Calculated properties

[GGA-PBEsol] IrSbSe in P21/c: volume per atom = 20.5 A^3/atom
[GGA-PBEsol] rock-salt RbF in Fm-3m, No. 225, uniaxially strained by +2% along [001], zero transverse strain: lowest optical phonon frequency at Γ (imaginary shown as negative) = 122.8 cm^-1, orientationally averaged electronic relative permittivity εr,∞ = 2.125, directionally averaged long-wavelength refractive index = 1.458, birefringence (ne − no) = -0.004; vs experimental value: unstrained RbF (Fm-3m): electronic permittivity 1.96 (square of refractive index); unstrained RbF (cubic, Fm-3m): refractive index 1.398 (at 589 nm, 298 K)
[vdW-DF2] Fe3CuPtNi7 in Pmmm, No. 47: net spin moment = 1.12 μB per atom
[PBEsol+DMFT] GdNiO2 in P4/mmm: highest long-lived on-site d-electron moment in the paramagnetic (PM) phase = 0.727 Bohr magnetons, largest instantaneous d-shell magnetic moment = 1.077 Bohr magnetons, quasiparticle mass enhancement = 9.066
[HSEsol] Cu2ZnGaTe4 in I-4, No. 82, uniaxial strain ∥ [100]: -0.5%: calculated band-gap energy = 0.00 eV
[vdW-DF-C09] ZrPtSe4 in P2/m, No. 10: volume per atom = 22.6 A^3/atom
[TPSS] PbSi4 in Imm2: density of states N(E) averaged over approximately EF ± 0.2 eV = 0.067 states/eV per atom
[HSE] Sr4N4ClF in C2, No. 5: density of states N(E) averaged over approximately EF ± 0.2 eV = 0.154 states/eV per atom
[LAK] Cs2HfBr5I in I4mm, No. 107, biaxially strained by -1% in the (110) plane (remark: doubtful): effective mass of electrons = 1.56 m_0
[PET-MAD-S 1.6 (machine-learned potential)] BaScGeF in P4/nmm, No. 129: incompressibility = 46 GPa
[HSE] PdNiGe2 in P21/m: volume per atom = 14.6 A^3/atom
[GFN1-xTB (tight binding)] ZrPt7 in Fm-3m, No. 225: volume per atom = 18.2 A^3/atom
[TPSS] Pt5Cu in Amm2 (remark: doubtful: it includes the strain energy of another functional's geometry): formation energy from the elements = 0.00 eV/atom
[vdW-DF] KBaGeO3F in P-6m2 (remark: doubtful): hole conductivity effective mass (directional harmonic mean) = 1.726 m_0
[HISS] U3O8 in Cmmm, No. 65: net spin moment = 0.18 μB per atom
[GGA-PBEsol] DyCuOSe in P4/nmm, No. 129, biaxially strained by -1.5% in the (100) plane: c-axis lattice parameter = 8.446 angstrom, D_calc = 8.559 g/cc, average nearest-neighbor distance ⟨dNN⟩ = 2.337 angstrom, minimum first-shell distance around O = 2.216 angstrom, distance from O to its farthest first-shell neighbor = 2.234 angstrom, strain perpendicular to the (100) plane = 0.622 %; vs experimental value: unstrained DyCuOSe (P4/nmm): c = 8.753 Å